DFT results

r2SCAN meta-GGA run on rhombohedral MgLa₂SnO₆ (R3̄), under uniaxial strain of +0.8% in the [0001] direction finished: volume = 13 Å³ per atom
SCAN+rVV10 run on hexagonal CsVI₃ (P6₃/mmc) (remark: not the ground state) finished: volume = 39 Å³ per atom [measured: volume = 38.72 Å³/atom (diffraction)]